Formula; Symmetry; System; Theory; Remark; Result; expt.
Au2Ti; I4/mmm; -; r2SCAN meta-GGA; -; atomic volume 17 A^3/atom; volume = 16.74 Å³/atom (diffraction)
Ag2CdSiTe4; I-4; -; a search for surface states (r²SCAN+rVV10); a learned potential puts a cut that couldn't be used 0.07 J/m² lower; "calculated part of the energy gap E_g taken up by surface states 0.14 eV; calculated in-gap extent of occupied surface states above the bulk VBM 0.11 eV; calculated energy depth to which empty surface states extend into the bandgap 0.03 eV"; -
InMg2AgTe4; I-42m; -; r²SCANh; -; formation energy -0.8 eV/atom; -
cubic perovskite ZrBaO3; -; -; r2SCAN meta-GGA; -; formation energy -3.6 eV/atom; formation enthalpy = -423.2 kcal/mol, or -3.67 eV/atom (298 K)
PbCu3O6; C2/m; -; r2SCAN meta-GGA; -; bulk elastic modulus 73 GPa; -
YB4; P4/mbm; Ne in an interstitial position (Ne_i); r2SCAN meta-GGA; -; "interstitial neon binding energy -4.03 eV; excess volume of the cell with one added Ne atom over the pristine cell 8.6 Å3; ΔM_tot of the cell on adding one Ne atom 0.00 μ_B"; -
Nb2TiC2; C2/c; (10-1)-oriented surface; the study of a molecule's splitting in DFT (r²SCAN, on a path from the gas that only a learned potential relaxed); on (10−1); H2 dissociation barrier starting from the gas-phase molecule at the r2SCAN level 0 eV; -
Ba3Cu2O6; I4/mmm; -; r2SCAN meta-GGA; -; "G-modulus 49 GPa; Young's modulus of elasticity 126 GPa"; -
κ-Co3AlC; Pm-3m; -; r2SCAN meta-GGA; -; bulk elastic modulus 223 GPa; -
Na2ICl; R-3m; (10-14)-oriented surface; r²SCAN+rVV10; -; surface energy σ 0.2 J/m2; -
Ga2ZnS4; P-42m; -; r2SCAN meta-GGA; -; "ionisation energy of a hydrogen-like donor 45.1 meV; effective donor Bohr radius a_D 18.0 Å; static dielectric constant for point-charge screening 8.9"; -
SiP2O7; P63/m; -; r2SCAN meta-GGA; -; "STH level depth 2.52 eV; E_ST(h⁺) 0.873 eV"; -
Sc6CoTbI12; R-3; -; r²SCAN+rVV10; -; bulk elastic modulus 22 GPa; -
SrTl4Cl6; R-3c; -; r²SCAN+rVV10; -; "density ρ 5.48 g cm⁻³; energy relative to competing phases 55 meV per atom; atomisation energy per atom 3.38 eV/atom"; -
B27 HfB; -; -; r²SCAN+rVV10; -; "elongation of the Wulff shape 1.06; ECS flatness 1.06; Wulff area fraction of the main facet family 19 %; Wulff-averaged surface energy 3.01 J/m2; 5 nm particle formation energy -0.507 eV/atom; sphericity Ψ of the equilibrium particle shape 0.95"; -
Ta2SrNaO6; Cmmm; (100)-oriented surface, slab: large; r2SCAN meta-GGA; -; E_ad of F using r²SCAN -3.079 eV; -
CuHfGe; Pnma; (001)-oriented surface; r2SCAN meta-GGA; -; work function Φ 4.5 eV; -
Hf3Se; Cmcm; (131) surface; r²SCAN+rVV10; -; work function Φ 3.9 eV; -
Ga8SbAs7; F-43m; Cu in an interstitial position (Cu_i); a hydrogen-like model (on r²SCAN's band mass); a hydrogen-like estimate; "donor CTL below the CB minimum 0.01 eV; energy separation between the deepest defect level and the nearest band edge 0.01 eV"; -
Ti2N2F; I4/mmm; -; r2SCAN meta-GGA; -; formation energy -2.3 eV/atom; -
Ba3Y4O9; R-3; -; r²SCAN+rVV10; -; net magnetic moment μ 0.0 μB/atom; -
PdNiSi2; Pmc21; (110)-oriented surface, slab: large; RPBE; -; "H2O adsorption energy using the revised PBE functional of Hammer, Hansen and Nørskov -0.13 eV; NH3 adsorption energy using the revised PBE functional of Hammer, Hansen and Nørskov -0.63 eV; E_ads(H2O) − E_ads(NH3) (RPBE) 0.501 eV"; -
Zr2N2Se; P63/mmc; -; r2SCAN meta-GGA; -; "density ρ 6.27 g cm⁻³; energy relative to competing phases -155 meV per atom; atomisation energy per atom 6.59 eV/atom"; -
Ir3S8; R-3; (10-11)-oriented surface; r²SCAN+rVV10; -; surface energy σ 1.2 J/m2; -